Simulation summary

We ran DFT-PBE on Hf substituting for W (site 2 of 2) in Ta2W3N5 (P-6m2) (1 in 12) and found that its lattice constant a is 2.918 Å, its lattice constant c is 14.46 Å, its mean distance from the doped site to its 6 nearest neighbours is 2.262 Å and its change in volume per atom is 0.563 %.
When Sn_Pb in orthorhombic Cs2 O3 Pb1 (Cmc2₁) (1 in 6) is calculated with DFT-PBEsol, the lattice constant a is 11.29 Å, the lattice constant b is 7.723 Å, the lattice constant c is 6.043 Å, the mean distance from the doped site to its 5 nearest neighbours is 2.066 Å and the change in volume per atom is -0.921 %.
We ran DFT-PBE on orthorhombic Ge1 Si4 Sn1 (Imm2) and found that its lattice constant a is 4.034 Å, its lattice constant b is 4.039 Å, its lattice constant c is 17.17 Å, its density is 3.606 g/cm³, its mean distance to the nearest neighbour is 2.446 Å and its shortest distance between two atoms other than H is 2.405 Å.
When rhombohedral Al2 N1 P1 (R3̄m) is calculated with DFT-PBEsol, the lattice constant a is 3.136 Å and the lattice constant c is 16.63 Å.
We ran DFT-PBEsol on thortveitite-type In₂Si₂O₇ and found that its lattice constant a is 6.634 Å, its lattice constant b is 8.659 Å and its lattice constant c is 4.731 Å. Experimentally, In2Si2O7 (C2/m) has a = 6.626, b = 8.604, c = 4.707 Å (single crystal, 300 K, single-crystal X-ray diffraction, on the paper's own axes).
When Sb_Zn in HgI2-type ZnCl₂ (1 in 8) is calculated with PBE+D3(BJ), the lattice constant a is 3.699 Å, the lattice constant c is 11.04 Å, the mean distance from the doped site to its 4 nearest neighbours is 2.739 Å and the change in volume per atom is 4.490 %.
We ran PBE+D3(BJ) on rhombohedral Al1 As1 Cu1 I1 (R3m) and found that its lattice constant a is 3.847 Å, its lattice constant c is 21.13 Å, its density is 5.380 g/cm³, its mean distance to the nearest neighbour is 2.507 Å and its mean spacing of the layers is 7.042 Å.
When trigonal Hf1 N3 Ti2 (P3̄m1) is calculated with DFT-PBE, the lattice constant a is 3.094 Å, the lattice constant c is 7.486 Å, the density is 8.463 g/cm³, the mean distance to the nearest neighbour is 2.166 Å and the shortest distance between two atoms is 2.138 Å.
We ran DFT (r2SCAN) on trigonal C1 Hf2 N2 Ti1 (P3m1) and found that its lattice constant a is 3.175 Å and its lattice constant c is 7.689 Å.
We ran DFT-PBEsol on Sn_Zr (next to 3 C and 3 N) in trigonal C1 N2 Zr3 (P3̄m1) (1 in 12) and found that its lattice constant a is 3.254 Å, its lattice constant c is 8.004 Å, its mean distance from the doped site to its 6 nearest neighbours is 2.344 Å and its change in volume per atom is 0.732 %.
When In_Sn (site 2 of 3) in monoclinic ordered Sn₀.₇₅Ge₀.₂₅O₂ (P2) (1 in 6) is calculated with DFT-PBEsol, the lattice constant a is 4.632 Å, the lattice constant b is 5.701 Å, the lattice constant c is 5.189 Å, the mean distance from the doped site to its 6 nearest neighbours is 2.132 Å and the change in volume per atom is 1.447 %.
We ran DFT-PBE on Mg_In in monoclinic Ga2 In1 P3 (Cm) (under -3.6% of biaxial strain in the (11-20) plane ({110} on the underlying cubic axes), 25% Mg) and found that its lattice constant a is 6.677 Å, its lattice constant b is 4.079 Å, its lattice constant c is 9.479 Å, its mean distance from the doped site to its 4 nearest neighbours is 2.440 Å and its change in volume per atom is -0.431 %.
When orthorhombic ordered Mg₀.₂₅Zn₀.₇₅O (Amm2) is calculated with DFT (LDA), the lattice constant a is 3.231 Å, the lattice constant b is 7.700 Å and the lattice constant c is 7.690 Å.
We ran DFT (r2SCAN) on tetragonal Al1 Ir2 Ti1 (P4/mmm) and found that its lattice constant a is 4.103 Å and its lattice constant c is 3.393 Å.
When α-B is calculated with DFT (r2SCAN), the lattice constant a is 4.900 Å, the lattice constant c is 12.52 Å, the density is 2.483 g/cm³, the mean distance to the nearest neighbour is 1.720 Å and the shortest distance between two atoms is 1.667 Å. Experiment gives it a = 4.908, c = 12.567 Å (α-rhombohedral). Experiment gives B (tetragonal T-192) a density of 2.36 g/cm³.
When Al_Si (site 1 of 2) in 4H-SiC (1 in 16) is calculated with DFT (r2SCAN), the lattice constant a is 3.084 Å, the lattice constant c is 10.14 Å, the mean distance from the doped site to its 4 nearest neighbours is 1.975 Å and the change in volume per atom is 1.041 %.
When monoclinic Ir1 Rh5 (C2/m) is calculated with DFT-PBE, the lattice constant a is 14.10 Å, the lattice constant b is 2.712 Å, the lattice constant c is 4.698 Å, the density is 13.86 g/cm³, the mean distance to the nearest neighbour is 2.701 Å and the β of the conventional cell is 109.5 °.
When In_Cd in rhombohedral Cd1 Pb3 Te4 (R3̄m) (1 in 4) is calculated with DFT-PBEsol, the lattice constant a is 4.481 Å, the lattice constant c is 43.94 Å, the mean distance from the doped site to its 6 nearest neighbours is 3.096 Å and the change in volume per atom is 0.490 %.
We ran DFT-PBE on orthorhombic Ge6 Nb1 Ta2 (C222) and found that its lattice constant a is 5.000 Å, its lattice constant b is 8.659 Å, its lattice constant c is 6.813 Å, its density is 10.03 g/cm³, its mean distance to the nearest neighbour is 2.684 Å and its shortest distance between two atoms is 2.679 Å.
When MgZnO2 (P3m1) is calculated with DFT (r2SCAN), the lattice constant a is 3.261 Å and the lattice constant c is 5.134 Å.
We ran DFT-PBE on In_Al (next to 5 Al and 6 Cu) in eta2-AlCu (C2/m) (1 in 15) and found that its lattice constant a is 12.18 Å, its lattice constant b is 4.118 Å, its lattice constant c is 6.985 Å, its mean distance from the doped site to its 11 nearest neighbours is 2.835 Å and its change in volume per atom is 1.719 %.
When cubic Ge1 Rb4 S4 (P4̄3m) is calculated with DFT-PBEsol, the lattice constant a is 6.563 Å, the density is 3.189 g/cm³, the mean distance to the nearest neighbour is 2.692 Å and the mean distance from Ge to its 4 nearest neighbours is 2.246 Å.
We ran DFT-PBEsol on orthorhombic O5 Ta2 (Pmmn) and found that its lattice constant a is 3.848 Å, its lattice constant b is 13.00 Å, its lattice constant c is 3.874 Å, its density is 7.571 g/cm³, its mean distance to the nearest neighbour is 1.922 Å and its shortest distance between two atoms is 1.892 Å. Experiment gives O5 Ta2 (rhombic) a density of 8.2 g/cm³.
When As_Ge in cubic Fe3 Ge1 (Pm3̄m) (25% As) is calculated with DFT-PBEsol, the lattice constant a is 3.588 Å, the mean distance from the doped site to its 12 nearest neighbours is 2.544 Å and the change in volume per atom is 0.317 %.